First-principles data

ordered Fe2TiSi0.5Ge0.5 [P4/mmm], superlattice with 3/3 periodicity
functional: GGA-PBEsol
volume per atom: 11.4 Å^3/atom

Y2BiO2 [I4/mmm]
functional: LAK
remark: doubtful
589 nm refractive index: 1.183
extinction coefficient at 589 nm: 0.221

GeSe2 [I-42d]
functional: CAM-B3LYP
volume per atom: 29.5 Å^3/atom

TaTi [P4/nmm], 4 + 4 superlattice
functional: PET-MAD-S 1.6 (machine-learned potential)
volume per atom: 17.7 Å^3/atom

Ni2B [I4/mcm]
functional: r²SCAN
density of electronic states g(E) within roughly 0.4 eV on either side of the Fermi level: 0.617 states/eV per atom

Ta5Ru [Cmmm]
functional: HSE06
density of electronic states g(E) within roughly 0.4 eV on either side of the Fermi level: 0.635 states/eV per atom

La2Pd2Ga4SiGe [Pmm2], 1 + 1 superlattice
functional: vdW-DF-C09
remark: doubtful: it includes the strain energy of another functional's geometry
formation enthalpy: -0.74 eV per atom

TaWAs2 [Pmc21], superlattice with 1/1 periodicity
functional: r²SCAN
density of electronic states g(E) within roughly 0.4 eV on either side of the Fermi level: 0.374 states/eV per atom

LaRhPdSbAs [P4/nmm]
functional: LDA
density of electronic states g(E) within roughly 0.4 eV on either side of the Fermi level: 0.467 states/eV per atom

3R-NbSe2 [R3m]
functional: HSE06+D3(BJ)
density of electronic states g(E) within roughly 0.4 eV on either side of the Fermi level: 0.596 states/eV per atom
VRH shear modulus G: 39.53 GPa
aggregate Young's modulus Y (VRH): 97.33 GPa
elastic stiffness constant C11: 173.8 GPa
elastic stiffness constant C12: 52.05 GPa
elastic stiffness constant C13: 13.49 GPa

Lu2NAs [R-3m]
functional: vdW-DF-cx
density of electronic states g(E) within roughly 0.4 eV on either side of the Fermi level: 0.185 states/eV per atom

HfCrCu6 [P4/mmm], superlattice with 1/1 periodicity
functional: PET-OMat-S (machine-learned potential)
formation enthalpy: 0.16 eV per atom

ordered Hf2CTe0.5Se0.5 [R3m], superlattice with 1/1 periodicity
functional: r²SCAN
density of electronic states g(E) within roughly 0.4 eV on either side of the Fermi level: 0.166 states/eV per atom

Rb2ZrI3Br3 [R-3m], superlattice with 2/2 periodicity
functional: LDA
remark: doubtful
direction-averaged hole mass m_h (harmonic mean): 0.582 m_e

Ba4GeP [P4/mmm]
functional: HSE06
calculated E_g: 0.00 eV

CrSCl, sheet, two layers, parallel, Cl over Cr
functional: rVV10
remark: doubtful
CBM depth below vacuum: 5.47 eV

ordered La2Se1.5S1.5 [P-1], superlattice with 2/2 periodicity
functional: PET-OMat-S (machine-learned potential)
formation enthalpy: -2.06 eV per atom

IrSnSe [P21/c]
functional: AM05
average electron effective mass: 2.65 m_e

CuAl2-type Ta2Ni [I4/mcm]
functional: r²SCAN
volume per atom: 15.5 Å^3/atom
experiment: volume = 15.69 Å³/atom (diffraction)

HfFeIr2Co2Al2 [P-4m2]
functional: r²SCAN
density of electronic states g(E) within roughly 0.4 eV on either side of the Fermi level: 0.201 states/eV per atom
spin polarization around the Fermi energy: 86.15 %
largest local magnetic moment (spin contribution): 3.224 μB

Ir2GaSn [P-6m2]
functional: SCAN+rVV10
formation enthalpy: -0.20 eV per atom

SnSe2 [I-42d]
functional: r²SCAN
direction-averaged hole mass m_h (harmonic mean): 0.501 m_e

TiMoS2Se2 [P3m1]
functional: PBEsol+DMFT
largest local d moment surviving at long times in the paramagnet: 0.056 μB
largest equal-time local magnetic moment of any d shell: 1.755 μB
effective mass enhancement: 1.093

SrY2S4 [P2/m]
functional: vdW-DF3-opt2
calculated E_g: 1.53 eV
experiment: SrY2S4 (orthorhombic, Pnma): band gap = 3.1 eV